Simulation summary

orthorhombic Rb2O3(ClO4) (space group Amm2, No. 38)
functional: HSE06
computed least direct gap: 4.28 eV
density: 2.81 g/cm³

monoclinic Na3Fe2PdO6 (space group C2/m, No. 12)
functional: r2SCAN+U
largest atomic moment: 3.98 μB
magnetisation: 0.00 T
lead of parallel spins over the best other order: -13 meV per magnetic atom

PtSn2S6 (space group P-31m)
functional: r2SCAN+rVV10
formation energy: -0.52 eV/atom

orthorhombic BaSiN2 (space group Cmce, No. 64)
functional: PBE
net magnetic moment: 0.00 μB/atom

hexagonal Ti5Ni3 (space group P6_3/mcm, No. 193)
functional: r²SCAN
density: 6.00 g/cm³
cohesive energy: 4.95 eV/atom
states at Fermi level: 1.054 per eV per atom

CoMnPN3 (space group Cc)
functional: r2SCAN+rVV10
density: 4.94 g/cm³
energy above competing phases: -17 meV/atom
cohesive energy: 4.91 eV/atom

rhombohedral TlCrS2 (space group R3m, No. 160)
functional: r²SCAN
volume: 20.7 Å³/atom
experiment: volume = 19.80 Å³/atom (diffraction)

half-Heusler ZrNiBi
functional: r²SCAN
volume: 20.2 Å³/atom